Computed values

At the rev-vdW-DF2 level, PtMo3Se5Te3 (space group P3m1) shows a formation enthalpy of -0.36 eV/atom. According to HSE06, NaTlI2 (space group P4/mmm) (in the unit cell of TlInI2) has a calculated band-gap energy of 2.74 eV. According to r²SCAN, TlCuSe2 (space group I-42d) has an average volume per atom of 25.7 A^3/atom. As measured, it has a volume of 24.81 Å³/atom (diffraction). According to PET-OMat-S (machine-learned potential), MnZnSe2 (space group C2/m) (+1% biaxial strain in the (001) plane) has an elastic strain energy of 1.436 meV/atom and a mean in-plane stress σ∥ (positive = tensile) of 1.135 GPa. According to PET-OMat-S (machine-learned potential), PbSi5 (space group C2/m) ((010) biaxial strain, ε = +1%) has an elastic strain energy of 1.955 meV/atom and a mean in-plane stress σ∥ (positive = tensile) of 1.335 GPa. According to PET-MAD-S 1.6+D3(BJ) (machine-learned potential), ordered Hf0.75Ti0.25O2 (space group P-4m2) has an average volume per atom of 10.7 A^3/atom. According to GGA-PBE, VHf11O24 (space group Pmm2) has an average volume per atom of 11.3 A^3/atom. According to GGA-PBE, Cu2Sb (space group P4/nmm) (-1.5% biaxial strain in the (001) plane) has an average volume per atom of 16.4 A^3/atom. Experimentally, unstrained Cu2Sb (P4/nmm) has a volume of 16.28 Å³/atom (diffraction). At the r²SCAN level, AlIrRuTi (space group P4mm) (+3.6% equibiaxial strain in (110), other strain components zero) shows an elastic strain energy of 55.42 meV/atom and a mean in-plane stress σ∥ (positive = tensile) of 16.77 GPa. According to GGA-PBEsol, NbTiCN (space group P4/mmm) has a lowest q = 0 optical phonon frequency ν_opt (minus sign if imaginary) of 235.1 cm⁻¹. At the GGA-PBE level, TiNb2N3 (space group P2/m) shows a mean density of states in a window of roughly ±0.4 eV centred on EF of 0.479 states/eV per atom. At the GGA-PBE level, PdMnTe2 (space group P-3m1) (uniaxial [0001] strain of -1%) shows a mean density of states in a window of roughly ±0.2 eV centred on EF of 0.518 states/eV per atom, a spin polarisation in the vicinity of the Fermi level of 14.55 % and a maximum local spin moment of 3.422 μB. According to GGA-PBEsol, InNa5Ge2 (space group P2_1/m) (uniaxial [100] strain of -0.8%) has a lattice parameter a of 5.712 Å, a length of lattice vector b of 9.309 Å, a c of 8.309 Å, a crystallographic density Dx of 2.837 g/cm3, a mean NN distance of 2.866 Å and a min. In–1NN distance of 2.522 Å. At the HSE06@PBE level, AgSbSeTe (space group P3m1) (+2% equibiaxial strain in (0001), other strain components zero) (remark: doubtful: the step to a band edge, which was taken from another method's bands, may not hold here) shows a calculated band-gap energy of 0.51 eV. At the r²SCAN level, GaTlMg2 (space group F-43m) shows a crystallographic density Dx of 5.934 g/cm3, a mean NN distance of 3.084 Å, a lattice parameter a of 7.122 Å and a mean distance between the gallium site and the 8 closest atoms of 3.084 Å. According to HSE06@PBE, Y2GeSiO7 (space group Cm) ((010) biaxial strain, ε = -1%) has a calculated minimum direct energy gap of 6.200 eV. According to rev-vdW-DF2, MoCuP2S6 (space group C2) (remark: doubtful: the gap is so narrow that the bands may be inverted) has a hole eff. mass (directional harmonic avg.) of 1.609 m_0. At the PET-MAD-S 1.6 (machine-learned potential) level, In4BaSi3 (space group P4/mmm) (uniaxial [100] strain of +0.8%) shows an average volume per atom of 25.6 A^3/atom. According to PET-OMAD-S (machine-learned potential), hafnia (space group Pca2_1) ((001) biaxial strain, ε = -2.4%) has an elastic strain energy of 19.64 meV/atom and a mean in-plane stress σ∥ (positive = tensile) of -12.44 GPa. According to HSE06@PBE, Ga2PCl (space group Pmn21) has a calculated minimum direct energy gap of 0.930 eV. According to PET-OMat-S (machine-learned potential), ordered Cd0.5Zn0.5O (space group P3m1) ((0001) biaxial strain, ε = +1.5%) has a lowest q = 0 optical phonon frequency ν_opt (minus sign if imaginary) of 75.45 cm⁻¹. At the PET-OMat-S (machine-learned potential) level, ordered Hf0.25Zr0.75N (space group C2/m) shows an average volume per atom of 12.0 A^3/atom. According to GGA-PBE, TiNbHf2O8 (space group P-4m2) has a formation enthalpy of -3.06 eV/atom. At the GGA-PBE level, ordered Sn0.25Si0.25Ge0.5 (space group P-4m2) ((100) biaxial strain, ε = +0.75%) shows a mean density of states in a window of roughly ±0.2 eV centred on EF of 0.031 states/eV per atom, an elastic strain energy of 1.030 meV/atom and a mean in-plane stress σ∥ (positive = tensile) of 0.918 GPa. According to GGA-PBEsol, BaAg2Ga (space group R-3m) (+0.5% biaxial strain in the (0001) plane) has a strain perpendicular to the (0001) plane of -0.339 %. According to GGA-PBEsol, CrWN2 (space group P-6m2) (-0.5% biaxial strain in the (0001) plane) has a mean density of states in a window of roughly ±0.2 eV centred on EF of 0.768 states/eV per atom, an avg. Fermi velocity vF of 3.500 10⁵ m/s, a spin polarisation in the vicinity of the Fermi level of 11.62 %, a maximum local spin moment of 0.285 μB and an elastic strain energy of 1.076 meV/atom. According to GGA-PBEsol, ordered Si0.5Sn0.5 (space group R-3m) has a crystallographic density Dx of 4.568 g/cm3, a mean NN distance of 2.539 Å, a lattice parameter a of 4.175 Å, a c of 21.21 Å and a mean distance between the tin site and the 4 closest atoms of 2.688 Å. According to GLLB-SC, Ta2O5 (space group Pmmn) (-0.75% uniaxial strain along [010]) has a calculated minimum direct energy gap of 5.162 eV. Measurements on unstrained Ta2O5 (Amm2) find a band gap of 4.0 eV (powder, diffuse reflectance). According to TPSS, Pd5Si6 (space group C2/c) (pressure: 6 GPa) has a mean density of states in a window of roughly ±0.4 eV centred on EF of 0.308 states/eV per atom. According to SevenNet-0 (machine-learned potential), Cu3TeS3Cl (space group R3m) (+1% equibiaxial strain in (11-20), other strain components zero) has an elastic strain energy of 1.000 meV/atom and a mean in-plane stress σ∥ (positive = tensile) of 0.842 GPa. According to EAM (force field), ordered W0.6Mo0.4 (space group C2/m) ((001) biaxial strain, ε = -0.8%) has an average volume per atom of 15.7 A^3/atom. According to HSEsol, PbCu4P10 (space group R3m) has a calculated band-gap energy of 0.93 eV.